Formula & Symmetry & Case & Theory & Remark & Result & measured \\
\hline
Hf₂ZrSnS₈ & P1̄ & P1̄ configuration & N12 & doubtful: it includes the strain energy of another functional's geometry & formation enthalpy -1.15 eV/atom & - \\
La₆InSe₈ & Fm3̄m & - & HSE & - & calculated band gap 0.00 eV & - \\
V₃ReS₆Se₂ & Imm2 & at the lattice parameters of Ta₃ReS₆Se₂ & PBEsol+DMFT & - & maximum dynamically screened moment of a d shell in the paramagnetic state 0.626 μ_B; largest instantaneous d-electron local moment 1.873 μ_B; QP mass enhancement 1.629 & - \\
C₁₂H₃₂N₂O₉ & C2 & - & HSE06+D3(BJ) & - & volume 8.0 Å3/atom & volume 8.25 Å³/atom (120 K, diffraction) \\
La₂NiZn₃ & Pmm2 & - & GGA-PBEsol & - & volume 21.0 Å3/atom & - \\
RbKGeF₆ & P312 & - & r²SCAN & - & bulk modulus B_0 21 GPa & - \\
Ga8B4AsPSb10 & Cm & - & PET-OMAD-S (machine-learned potential) & - & volume 23.4 Å3/atom & - \\
CO2 & R-3m & - & DD-r2SCANH & - & calculated E_g^dir 12.82 eV & - \\
MgAu₂F₁₂ & P4̄m2 & pressurized to 1.5 GPa & r2SCAN+D3(BJ) & - & volumetric strain -4.901 % & - \\
BaSi2 & P4332 & +2.4% biaxial strain in the (001) plane, other dimensions held & evGW@r2SCAN & doubtful & calculated band gap 0.30 eV & unstrained BaSi2 (orthorhombic): band gap 1.3 eV (polycrystal, resistivity vs temperature) \\
ZrMo₂Se₄Te₂ & P3m1 & - & r2SCAN+rVV10 & - & volumetric mass density 6.699 g/cm³; nearest-neighbor distance averaged over all atoms 2.639 Å; lattice parameter a 3.558 Å; c lattice constant 19.31 Å; mean distance d_avg of the 6 nearest atoms from the Mo site 2.619 Å & - \\
SrCo₂O₃ & Cmmm & - & r²SCAN & - & volume 13.0 Å3/atom & - \\
La₂PbI₂ & R3̄m & - & r2SCAN+D3(BJ) & - & directional harmonic mean hole mass ⟨1/m_h*⟩⁻¹ 0.662 mₑ; median photon energy of the optical transitions 1.904 eV & - \\
RhSn2 & Fm-3m & - & HSE & - & wavenumber of the lowest-lying optical phonon at the Brillouin zone centre (negative if imaginary) 143.1 cm-1 & - \\
CaFeBi2O6 & R3 & - & LAK & doubtful: it includes the strain energy of another functional's geometry & formation enthalpy -1.68 eV/atom & - \\
CrAl & Pm-3m & - & r2SCAN-L & - & calculated band gap 0.00 eV & - \\
Ga₂AlPAs₂ & Imm2 & -2% (010) biaxial strain & GGA-PBEsol & doubtful & mean high-frequency relative permittivity 11.23; long-wavelength refractive index n_∞ averaged over polarisation directions 3.352 & - \\
Bi2Se3 & C2/m & - & r2SCAN+D3(BJ) & - & calculated band gap 0.61 eV & Bi2Se3 (phase not stated): band gap 0.3 eV (bulk, approximate) \\
Cu₅Zn₄Pb & P4/mmm & - & HSE & doubtful: it includes the strain energy of another functional's geometry & formation enthalpy -0.01 eV/atom & - \\
LaPd₄Zn & F4̄3m & - & SevenNet-0 (machine-learned potential) & without LO-TO splitting & highest Γ-point phonon frequency 261 cm-1 & - \\
RbCuGaF₆ & P312 & - & GGA-PBEsol & - & spin polarisation of the electronic states near the Fermi level -100 %; highest spin moment of any atom 0.743 μ_B & - \\
Ru₃GaGe₂ & P6/mmm & - & MACE-MPA-0 (machine-learned potential) & - & elastic stiffness constant C44 56.19 GPa; Poisson's ratio from the Hill-averaged bulk and shear moduli 0.355; aggregate compressional wave velocity V_P 5.058 km/s; transverse sound velocity v_t of the polycrystalline aggregate 2.396 km/s; elastic Debye temperature θ_D 313.0 K & - \\
Y2TiCu6 & P6/mmm & - & mBEEF & - & near-Fermi-level density of states (DOS, window half-width ≈ 0.2 eV) 0.754 states/eV per atom & - \\
In & Pm3̄n & - & GGA-PBEsol & - & volume 26.2 Å3/atom & In (I4/mmm): volume 26.14 Å³/atom (diffraction) \\